DFT results

vdW-DF-C09 run on LiTi3S6 [P-3m1, No. 164] (remark: doubtful) finished: density of states within about 0.4 eV of the Fermi level = 0.348 states/eV per atom
MS2 run on face-centered cubic Rh finished: volume = 13.7 Å³ per atom; vs experiment: volume 13.75 Å³/atom (diffraction)
MEAM (force field) run on CoFe [P21/m], (010) surface, 5.9 Å film finished: surface energy = 2.28 J/m²
GGA-PBEsol run on Rb3AuGe4 [Pmmn, No. 59] finished: volume = 32.2 Å³ per atom; vs experiment: volume 32.68 Å³/atom (diffraction)
GGA-PBEsol run on SrSe [I4/mmm, No. 139], under +3% of biaxial strain in the (001) plane finished: lattice constant a = 4.512 Å, lattice constant c = 6.156 Å
MACE-MPA-0 (machine-learned potential) run on wurtzite InN [P63mc, No. 186], C_{N}, 1 in 18 finished: substitution energy = 1.77 eV
SevenNet-l3i5 (machine-learned potential) run on TiTaRu2 [Fm-3m, No. 225] finished: volume = 15.4 Å³ per atom
HSE06@PBE run on Ge2SeTe [Cm], (010) surface, 12.1 Å film finished: ionization energy = 5.07 eV
PW91 run on Na3HF2 [C2/m, No. 12] (remark: doubtful: it includes the strain energy of another functional's geometry) finished: formation energy = -1.91 eV per atom
MACE-MPA-0 (machine-learned potential) run on SnGe2C3 [Imm2, No. 44], (010) facet, 5.0 Å film, hydrogen-capped finished: surface energy relative to the bulk and H2 molecules = -0.597 J/m²
DFT-LDA run on monoclinic ZrO2 [P21/c], (010) surface, 7.8 Å film finished: calculated smallest direct gap = 2.189 eV; vs experiment: bulk ZrO2 (monoclinic, P21/c): smallest direct gap 5.3 eV (electron energy loss spectroscopy)
PET-OMat-S (machine-learned potential) run on TaMo2 [Fmmm, No. 69], (100) facet, 6.3 Å film finished: surface energy = 3.17 J/m²
vdW-DF-C09 run on Al5Sb4Bi [I-4m2], neutral Al interstitial, 50-atom cell, from the pure elements (remark: doubtful: it includes the strain energy of another functional's geometry) finished: formation energy = 1.88 eV
GGA-PBE run on GeSi3 [C2/m], (100) surface, 19.0 Å film, hydrogen-capped finished: ionization energy = 4.64 eV
GGA-PBE run on Mg2Cd [Cmcm], (001) surface, 12.6 Å film finished: density of states within about 0.2 eV of the Fermi level = 0.432 states/eV per atom
GGA-PBE run on InAlO3 [R32, No. 155], Pb_{In}, 1 in 8 finished: net spin moment of the cell = 0.924 μB, largest spin moment on one atom = 0.214 μB
GGA-PBEsol run on galena (PbS) [Fm-3m, No. 225], (001) facet, 12.0 Å film finished: electron affinity = 3.33 eV; vs experiment: PbS (Fm-3m): electron affinity 4.6 eV (300 K)
GGA-PBEsol run on Re2C [P63/mmc, No. 194], V_{Re}^0, 24-atom cell finished: density of states within about 0.4 eV of the Fermi level = 0.380 states/eV per atom
PET-OMAD-S+D3(BJ) (machine-learned potential) run on Hg4Te3S [P-43m, No. 215], P_{Te}, 1 in 12 finished: substitution energy = 0.70 eV
GGA-PBE run on VO [R-3m, No. 166] finished: largest spin moment on one atom = 1.807 μB
r²SCAN run on PtSn4 [Ccce, No. 68] finished: lattice constant a = 6.481 Å, lattice constant b = 11.51 Å, lattice constant c = 6.431 Å, density = 9.272 g/cm³, mean distance to the nearest neighbour = 2.799 Å, mean distance from Pt to its 8 nearest neighbours = 2.809 Å; vs experiment: a = 6.418, b = 11.366, c = 6.384 Å (orthorhombic PtSn4, Ccce setting, diffraction refinement, on the paper's own axes)
r²SCAN run on L12 Cu3Pt, Ga_{Cu}, 1 in 24 finished: density of states within about 0.4 eV of the Fermi level = 0.301 states/eV per atom
GGA-PBE run on ScZrGa2 [Pmmm, No. 47], (110) facet, 4.8 Å film finished: work function = 4.01 eV
PET-OMat-S (machine-learned potential) run on CoBi2Se4 [R-3m, No. 166], isolated sheet, 1 layer (remark: doubtful: it includes the strain energy of another functional's geometry) finished: formation energy = -0.21 eV per atom
optB86b-vdW run on L10 PdPt, O_{i}^0, 32-atom cell (remark: doubtful) finished: density of states within about 0.4 eV of the Fermi level = 1.407 states/eV per atom
MACE-MPA-0 (machine-learned potential) run on rock-salt BaSe [Fm-3m] finished: volume = 37.1 Å³ per atom; vs experiment: volume 35.94 Å³/atom (diffraction)
r2SCAN+D3(BJ) run on Ta2SSe3 [P3m1, No. 156] finished: lattice constant a = 3.415 Å, lattice constant c = 12.62 Å
GGA-PBE run on WMo6 [R-3, No. 148], (11-20) facet, 11.7 Å film finished: work function = 3.87 eV
GGA-PBE run on Ge2STe [Cm, No. 8], Te_{S}^0, 36-atom cell finished: mean outward shift of the defect site's first shell of neighbours = 0.192 Å, largest shift of a host atom = 0.217 Å
GGA-PBEsol run on TiW4 [Fmmm, No. 69] finished: density of states within about 0.2 eV of the Fermi level = 0.678 states/eV per atom
GGA-PBEsol run on HfZrC2 [R-3m, No. 166] finished: density of states within about 0.2 eV of the Fermi level = 0.148 states/eV per atom
r²SCAN run on Tl [P63/mmc], (0001) surface, 13.9 Å film (remark: doubtful: it includes the strain energy of another functional's geometry) finished: surface energy = 0.38 J/m²; vs experiment: Tl (phase not stated): mean surface energy 0.56 J/m² (553 K)